Calculated properties

Calculations on FeRu3Zn2Ge2 (I4mm) with GGA-PBEsol (remark: doubtful: it includes the strain energy of another functional's geometry) yield an E_form of -0.08 eV per atom.

With DFT-LDA, we obtain for Hf3Ru3BiAsP (P-6) an E_form of -0.67 eV per atom.

Calculations on a sheet of SnGeBi4Te8 (Cm) (1 layer) with PBEsol+D3(BJ) (remark: doubtful: it includes the strain energy of another functional's geometry) yield an E_form of -0.09 eV per atom.

With RPBE, we obtain for NiRu3Si8 (Pm-3m) an E_form of -0.28 eV per atom.

Calculations on Nb2LiO5 (Pmmn, orthorhombic) with r²SCAN yield an E_form of -2.69 eV per atom.

With r²SCAN, we obtain for CsNiCl3-type cesium cadmium bromide an E_form of -1.60 eV per atom. Experimentally, it has a formation enthalpy of -743 kJ/mol (powder, 298.1 K, solution calorimetry).

Calculations on Pb3CaI8 (P-3m1, trigonal) with PET-OMat-S+D3(BJ) (machine-learned potential) yield an E_form of -1.20 eV per atom.

With GGA-PBE, we obtain for Sn2Ca9GeO3 (P-3m1, trigonal) an E_form of -1.61 eV per atom.